First-principles data

HSE06 run on rock-salt ScN (Fm-3m, No. 225), (0 0 1) facet, 18.0 Å thick film finished: theoretical band gap Eg = 0.86 eV [experiment: bulk ScN (Fm-3m): band gap 0.9 eV]
HSE06@PBE run on ordered InCl0.5Br0.5 (Amm2, No. 38), ultrathin sheet, 1 layer thick (remark: doubtful) finished: valence band maximum below the vacuum level = 5.39 eV
MACE-MPA-0 (machine-learned potential) run on ordered Ga0.5Al0.5P (P3m1, No. 156), neutral phosphorus vacancy (next to 1 Al and 3 Ga), 36-atom supercell, elemental reference states finished: defect formation enthalpy ΔHf = 2.98 eV
BLYP run on Li2Pt3B (P4332), (001) surface, 10.1 Å film (remark: doubtful: it includes the strain energy of another functional's geometry) finished: surface energy per unit area = 1.06 J/m²
WC run on Sn4GeSeTe4 (R3m, No. 160), (11-20) facet, 8.7 Å thick film (remark: doubtful: it includes the strain energy of another functional's geometry) finished: surface energy per unit area = 0.37 J/m²
r2SCAN run on PtSnS4 (C2/m, No. 12), ultrathin sheet, 1 layer thick finished: hole eff. mass (directional harmonic avg.) = 0.471 m₀
HSE06@PBE run on InGa2Al3As6 (Cm), (010) surface, 12.2 Å film finished: valence band maximum below the vacuum level = 5.51 eV
HSE03 run on antifluorite Na2Se finished: theoretical band gap Eg = 2.84 eV
PBE run on MoTiBa3O8 (R3m, No. 160) finished: formation energy from the elements = -2.78 eV/atom
r2SCAN run on ordered MoSe1.75S0.25, neutral selenium vacancy (site 1 of 3) in a sheet, 36 atoms/cell (remark: doubtful) finished: E_vac − E_CBM = 4.33 eV
LDA run on InHg2AgY4 (R-3m, No. 166) finished: theoretical band gap Eg = 0.00 eV
r2SCAN run on Co3PtPd2O6 (C2/m, No. 12), (1 0 0) facet, 19.0 Å thick film finished: density of electronic states g(E) within roughly 0.2 eV on either side of the Fermi level = 0.283 states/eV per atom
r2SCAN run on Ti3LiS6 (P-3m1, No. 164), zirconium at the titanium position (site 1 of 2), 1/12 substitution (remark: doubtful: it includes the strain energy of another functional's geometry) finished: substitution energy = -0.53 eV
PBEsol run on zinc-blende MgSe, (1 1 0) facet, 12.6 Å thick film finished: E_vac − E_CBM = 3.61 eV
LDA+U run on WVLi2O4 (P-1, No. 2) finished: density of electronic states g(E) within roughly 0.4 eV on either side of the Fermi level = 0.322 states/eV per atom
PBEsol run on wurtzite GaN (P63mc, No. 186) finished: atomic volume = 11.4 A^3/atom [experiment: volume 11.52 Å³/atom (diffraction)]
PET-OMAD-S (machine-learned potential) run on BiSnSbTe4 (R3m, No. 160), neutral tin-on-bismuth antisite, 28-atom supercell, elemental reference states (remark: doubtful: it includes the strain energy of another functional's geometry) finished: defect formation enthalpy ΔHf = 0.00 eV
PBE run on Zr3CN2 (P-3m1, No. 164), (10-10) facet, 8.5 Å thick film finished: average nearest-neighbor distance = 2.156 Å, extent of the slab's atomic coordinates along the surface normal = 7.161 Å, shortest interatomic distance = 2.039 Å
r2SCAN run on Hg3Li (P63/mmc, No. 194) (remark: doubtful) finished: density of electronic states g(E) within roughly 0.4 eV on either side of the Fermi level = 0.252 states/eV per atom
PBE+D3(BJ) run on NbO2 (P63/mmc, No. 194), ultrathin sheet, N = 2 layers finished: energy of cleavage = 0.47 J/m²
PBE run on Bi2O2Se (I4/mmm, No. 139), titanium at the bismuth position, 1/10 substitution finished: lattice parameter along the a axis = 3.906 Å, c-axis lattice parameter = 12.31 Å, mean dopant-site bond length (CN = 4) = 1.976 Å, volume change per atom = -1.798 %
PBE run on ZnCdMg2O4 (P3m1, No. 156), (11-20) facet, 4.9 Å thick film finished: theoretical minimum direct energy gap = 1.871 eV
optB86b-vdW run on rock-salt BiLu, (0 0 1) facet, 9.2 Å thick film finished: density of electronic states g(E) within roughly 0.2 eV on either side of the Fermi level = 0.152 states/eV per atom
PBEsol run on ε-SnAg3, (1 0 0) facet, 7.2 Å thick film finished: surface energy per unit area = 0.79 J/m²